DFT results

When Hg2SeTe in P3m1 (on the lattice of Cd2SeTe) is calculated with PET-OMat-S (machine-learned potential), the second-order elastic constant C44 is 10.66 GPa, the isotropic Poisson ratio (VRH) is 0.360, the longitudinal sound velocity vl (polycrystalline) is 2.754 km/s, the transverse elastic wave velocity in the polycrystal is 1.287 km/s and the elastic-constant Debye temperature TD is 134.4 K.
We ran SevenNet-l3i5 (machine-learned potential) on BiLiO₃ in No. 148 and found that its second-order elastic constant C44 is 4.72 GPa, its isotropic Poisson ratio (VRH) is 0.379, its longitudinal sound velocity vl (polycrystalline) is 3.569 km/s, its transverse elastic wave velocity in the polycrystal is 1.574 km/s and its elastic-constant Debye temperature TD is 224.5 K.
We ran MACE-MPA-0 (machine-learned potential) on CrMoN₃Ti in No. 156 and found that its second-order elastic constant C44 is 77.66 GPa, its isotropic Poisson ratio (VRH) is 0.371, its longitudinal sound velocity vl (polycrystalline) is 6.795 km/s, its transverse elastic wave velocity in the polycrystal is 3.074 km/s and its elastic-constant Debye temperature TD is 488.8 K.
When LiPd₂Sn in No. 225 is calculated with r2SCAN meta-GGA, the second-order elastic constant C44 is 59.18 GPa and the isotropic Poisson ratio (VRH) is 0.399.
When Ge₂Pt₃SiTa₃ in No. 174 is calculated with MACE-MPA-0 (machine-learned potential), the second-order elastic constant C44 is 101.9 GPa.
We ran DFT (PBEsol) on AlAsInSb in No. 156 and found that its second-order elastic constant C44 is 21.08 GPa, its isotropic Poisson ratio (VRH) is 0.290, its theoretical Vickers hardness (Hv, empirical model) is 4.002 GPa, its longitudinal sound velocity vl (polycrystalline) is 4.278 km/s, its transverse elastic wave velocity in the polycrystal is 2.326 km/s and its elastic-constant Debye temperature TD is 252.4 K.
We ran DFT (PBEsol) on Ti in Fm-3m and found that its second-order elastic constant C44 is 64.34 GPa.
When rock-salt InP is calculated with DFT-LDA, the second-order elastic constant C44 is 29.28 GPa.
When In₈S₃Se₃Te₂ in No. 156 is calculated with PET-MAD-S 1.6+D3(BJ) (machine-learned potential), the second-order elastic constant C44 is 9.25 GPa.
When Te (P3121) is measured, the C44 is 31.4 GPa (trigonal, adiabatic), the Poisson's ratio is 0.33 (hexagonal), the longitudinal speed of sound is 2610 m/s, the transverse speed of sound is 1.41 km/s (polycrystal, 98% dense, ultrasonic pulse-echo) and the Debye temperature is 153 K (low temperature limit). When trigonal Te in P3121 is calculated with SevenNet-0 (machine-learned potential) (remark: doubtful: it relaxed to a cell whose proportions differ from the given one's by over 8%), the second-order elastic constant C44 is 5.99 GPa, the isotropic Poisson ratio (VRH) is 0.080, the longitudinal sound velocity vl (polycrystalline) is 1.149 km/s, the transverse elastic wave velocity in the polycrystal is 0.776 km/s and the elastic-constant Debye temperature TD is 78.55 K.
When K4PI in R-3m is calculated with PET-OMAD-S (machine-learned potential) (remark: doubtful: differences from other cells or methods may come from unequal k-meshes, smearings or other settings), the second-order elastic constant C44 is 7.25 GPa.
When AlNbO₈Si₂ in No. 119 is calculated with MACE-MPA-0+D3(BJ) (machine-learned potential), the second-order elastic constant C44 is 8.63 GPa and the isotropic Poisson ratio (VRH) is 0.435.
When NbO₈Si₂Zr in No. 119 is calculated with MACE-MPA-0 (machine-learned potential), the second-order elastic constant C44 is 89.25 GPa.
When AlGa₆Sb₇ in No. 160 is calculated with PET-OMat-S (machine-learned potential), the second-order elastic constant C44 is 26.69 GPa.
We ran PET-MAD-S 1.6 (machine-learned potential) on CGe₇ in No. 156 and found that its second-order elastic constant C44 is 39.30 GPa, its isotropic Poisson ratio (VRH) is 0.243, its theoretical Vickers hardness (Hv, empirical model) is 7.172 GPa, its longitudinal sound velocity vl (polycrystalline) is 5.101 km/s, its transverse elastic wave velocity in the polycrystal is 2.971 km/s and its elastic-constant Debye temperature TD is 361.1 K.
When Cu₂HfO₄V in No. 123 is calculated with PET-OMat-S (machine-learned potential), the second-order elastic constant C44 is 18.15 GPa, the isotropic Poisson ratio (VRH) is 0.401, the longitudinal sound velocity vl (polycrystalline) is 5.414 km/s, the transverse elastic wave velocity in the polycrystal is 2.204 km/s and the elastic-constant Debye temperature TD is 338.0 K.
We ran SevenNet-0 (machine-learned potential) on Hf₂N₅Nb₃ in No. 139 and found that its second-order elastic constant C44 is 68.29 GPa, its isotropic Poisson ratio (VRH) is 0.344, its longitudinal sound velocity vl (polycrystalline) is 6.439 km/s, its transverse elastic wave velocity in the polycrystal is 3.144 km/s and its elastic-constant Debye temperature TD is 467.4 K.
When LiAlS2 in P3m1 is calculated with SevenNet-l3i5 (machine-learned potential), the second-order elastic constant C44 is 7.07 GPa.
In the lab, C (diamond, Fd-3m) shows a Poisson's ratio of 0.068 (isotropic-solid value). When 3R graphite (C) (C2/m symmetry prior to optimization) is calculated with GFN1-xTB (tight binding), the second-order elastic constant C44 is 1.07 GPa, the total energy with respect to the R3̄m structure (form 1) is 0.000 meV per atom and the isotropic Poisson ratio (VRH) is 0.246.
Measurements on Pd (Fm-3m) find a C44 of 71.2 GPa (0 K, low-temperature limit). When fcc Pd is calculated with DFT (PBEsol), the second-order elastic constant C44 is 84.20 GPa.
We ran PET-OMat-S (machine-learned potential) on HfO₈Ru₂V in No. 115 and found that its second-order elastic constant C44 is 30.28 GPa, its isotropic Poisson ratio (VRH) is 0.385, its longitudinal sound velocity vl (polycrystalline) is 6.022 km/s, its transverse elastic wave velocity in the polycrystal is 2.605 km/s and its elastic-constant Debye temperature TD is 376.8 K.
When AuCo₃La₂Si₄ in No. 115 is calculated with SevenNet-0 (machine-learned potential), the second-order elastic constant C44 is 45.31 GPa.
When MoNbP₃Ta in No. 146 is calculated with SevenNet-0 (machine-learned potential), the second-order elastic constant C44 is 94.93 GPa, the isotropic Poisson ratio (VRH) is 0.328, the longitudinal sound velocity vl (polycrystalline) is 5.856 km/s, the transverse elastic wave velocity in the polycrystal is 2.962 km/s and the elastic-constant Debye temperature TD is 396.2 K.
We ran PET-OMAD-S (machine-learned potential) on CdTe₂Zn in No. 156 and found that its second-order elastic constant C44 is 15.22 GPa, its isotropic Poisson ratio (VRH) is 0.323, its longitudinal sound velocity vl (polycrystalline) is 3.378 km/s, its transverse elastic wave velocity in the polycrystal is 1.728 km/s and its elastic-constant Debye temperature TD is 183.3 K.